HSE run on La₂I₅Br (#6) finished: computed band gap = 3.33 eV
r²SCAN run on NpRh₂Si₂ (#139) finished: computed band gap = 0.00 eV
r2SCAN+rVV10 run on MnS₂ (#166) finished: computed band gap = 0.55 eV [measured: MnS2 (Pa-3): band gap = 2.0 eV (approximate value quoted from Zhou et al.)]
r²SCAN run on RbLaEuF₆ (#190) finished: computed band gap = 0.98 eV